Calculated properties

Ruddlesden-Popper Ba2PbO4 (I4/mmm), (001) surface, 19.9 Å film
functional: PBEsol
IP: 4.1 eV

rock-salt CaTe (Fm-3m), (001) surface, 18.9 Å film
functional: WC
IP: 4.5 eV

zinc blende GaN, (110)-oriented surface, 6.4 Å slab
functional: PW91
IP: 5.9 eV
experiment: GaN (P63mc): ionisation energy 7.5 eV (p-type; sum of electron affinity and band gap)

InSe (R3m), 2D sheet, 1-layer slab
functional: optB88-vdW
IP: 6.1 eV

Ga₄Te₂SeS, 2D sheet
functional: revPBE+D3
remark: doubtful
IP: 4.7 eV

SnSi₂ (I4₁/amd), (101)-oriented surface, 12.0 Å film with H-terminated surfaces
functional: PBEsol
IP: 4.3 eV

hexagonal ZnSe, (112̄0)-oriented surface, 4.0 Å slab
functional: PBE
IP: 6.0 eV
experiment: ZnSe (F-43m): ionisation energy 6.7 eV (sum of band gap and electron affinity)

CuPt-ordered Ga₀.₅Al₀.₅As, (112̄0)-oriented surface, 6.1 Å slab
functional: HSE06@PBE
IP: 5.6 eV

ZnTe (F4̄3m), (110)-oriented surface, 10.6 Å slab
functional: PBE
IP: 5.0 eV
experiment: ionisation energy 5.75 eV ((110) face)

AlN, 2D sheet
functional: r2SCAN
IP: 5.5 eV

BaZn2P2 (I4/mmm), (101) surface, 7.6 Å film
functional: revPBE
IP: 4.5 eV
experiment: BaZn2P2 (I4/mmm): ionisation energy 4.9 eV (powder, photoelectron yield spectroscopy)

CdZnSeTe (R3m), (112̄0)-oriented surface, 6.6 Å slab
functional: PBE
IP: 5.5 eV